First-principles data

HfRh2Zn (Immm, no. 71)
functional: HSE
average volume per atom: 15.1 Å³ per atom

Ta2VSiC4 (P3m1)
functional: HSE
average volume per atom: 12.4 Å³ per atom

Cd3Zr (P4/mmm, no. 123)
functional: rSCAN
average volume per atom: 21.1 Å³ per atom
observed: volume = 20.99 Å³/atom (diffraction)

Sc2ZnSnN4 (Pm, no. 6)
functional: MACE-MPA-0+D3(BJ) (machine-learned potential)
average volume per atom: 13.8 Å³ per atom